formula  space group  system  theory  remark  result  experiment
ZnCN2  P63/mmc  -  r2SCAN meta-GGA  -  compression modulus 125 GPa  -
AuTlI4  C2/m, No. 12  under an applied pressure of 1 GPa  PET-MAD-S 1.6 (machine-learned potential)  -  mean atomic volume 38 Å³/atom  -
Ta2N  P-31m, No. 162  +1.5% biaxial strain parallel to (0001)  v2-sregTM  -  calculated bandgap 0.0 eV  unstrained Ta2N (hexagonal, P63/mmc): band gap 0 eV (metallic, no gap)
Co4CuIn3  P3m1  -  BLYP  -  density of electronic states g(E) within roughly 0.2 eV on either side of the Fermi level 1.198 states/eV per atom; spin polarization P close to the Fermi level -63.64 %; largest single-site spin moment (m_max) 1.612 μ_B  -
HfW2O8  P-3m1, No. 164  +1% biaxial strain parallel to (0001)  rev-vdW-DF2  -  strain energy 1.360 meV atom⁻¹; mean in-plane normal stress in the tension-positive convention 1.079 GPa  -
C6H14N2  P21/c, No. 14  -  rVV10  -  reciprocal of the direction-averaged inverse hole effective mass 2.246 m_0  -
Al6N5P  R3, No. 146  -  DFT (PBEsol)  -  lowest ω_opt(Γ) (< 0 if imaginary) 179.6 cm-1; ε_∞ (isotropic average) 5.608; static refractive index n(0) averaged over directions 2.368; n_e − n_o 0.071  -
Ru5Co2Ni5  C2/m, No. 12  -  HSE06 hybrid DFT  doubtful: it includes the strain energy of another functional's geometry  enthalpy of formation 0.2 eV atom⁻¹  -
ScPdSn  P-62m, No. 189  uniaxial [0001] strain of +2%, laterally clamped  r2SCAN meta-GGA  -  average nearest-neighbor distance 2.819 angstrom; shortest Pd–neighbor distance in the first coordination shell 2.750 angstrom; distance from Pd to its farthest first-shell neighbor 2.956 angstrom  -
Ta2Ni  I4/mmm  -  PBEsol+DMFT  -  largest long-lived d-shell local moment in the paramagnetic state 0.076 μ_B; max. instantaneous d moment 1.040 μ_B; mass enhancement m*/m 1.088  -
Co7Sn  Fm-3m  +2.4% uniaxial strain along [110], other dimensions held  LAK  -  density of electronic states g(E) within roughly 0.2 eV on either side of the Fermi level 0.757 states/eV per atom; spin polarization P close to the Fermi level -62.31 %; largest single-site spin moment (m_max) 1.993 μ_B  -
Hf8NiPd  P4/mmm, No. 123  uniaxial strain ε = +2% along [110]  r2SCAN meta-GGA  -  calculated bandgap 0.0 eV  -
Cd3Zn2Se3Te2  Cm  -2.25% uniaxial strain along [100], other dimensions held  vdW-DF-cx  -  calculated minimum direct band gap 0.618 eV  -
AgGaS2  P3m1, No. 156  -  B3LYP  -  mean atomic volume 20 Å³/atom  AgGaS2 (I-42d): volume 21.15 Å³/atom (diffraction)
H4MnAs3NS6  R3, No. 146  +0.75% biaxial strain parallel to (0001)  r2SCAN+rVV10  -  reciprocal of the direction-averaged inverse hole effective mass 1.857 m_0; largest single-site spin moment (m_max) 4.426 μ_B; strain energy 0.486 meV atom⁻¹; mean in-plane normal stress in the tension-positive convention 0.573 GPa  -
D022 NbAl3  -  -  revTPSS  -  mean atomic volume 16 Å³/atom  -
La2Pd2Ag  Cmmm  -3% biaxial strain in the (001) plane  DFT (PBEsol)  -  mean atomic volume 23 Å³/atom  -
MnFe6Ni7  P4/mmm  -  PET-OMat-S (machine-learned potential)  -  compression modulus 164 GPa  -
BaSr5Au4Zn4As8  C2/m, No. 12  under an applied pressure of 1 GPa  DFT (PBEsol)  -  mean atomic volume 23 Å³/atom  -
LiAlSe2  I-42d, No. 122  uniaxial strain ε = -2.4% along [100]  r2SCAN meta-GGA  -  CBM effective mass 0.39 m_0  -
In2GaAl5N8  Cm, No. 8  -  evGW0@r2SCAN  -  calculated minimum direct band gap 3.532 eV  -
Cd2GaBiO6  R3, No. 146  with the lattice vectors of Mg2GaBiO6  MACE-MPA-0 (machine-learned potential)  -  modulus of rigidity (Hill average) 62.59 GPa; Hill-averaged Young's modulus 172.9 GPa; c11 377.6 GPa; c12 256.0 GPa; c13 188.8 GPa; c33 252.9 GPa  -
Ti2Pt3S3Se7  P3m1, No. 156  -  r2SCAN+D3(BJ)  -  density 7.041 g/cm3; average nearest-neighbor distance 2.482 angstrom; unit-cell edge length a 3.608 angstrom; c-axis length 27.82 angstrom; Ti-site bond length averaged over the 6 nearest neighbours 2.539 angstrom  -
Cr4CoNiB4  Pmmm, No. 47  +1% biaxial strain parallel to (100)  r2SCAN meta-GGA  -  density of electronic states g(E) within roughly 0.2 eV on either side of the Fermi level 0.649 states/eV per atom; strain energy 2.533 meV atom⁻¹; mean in-plane normal stress in the tension-positive convention 4.621 GPa  -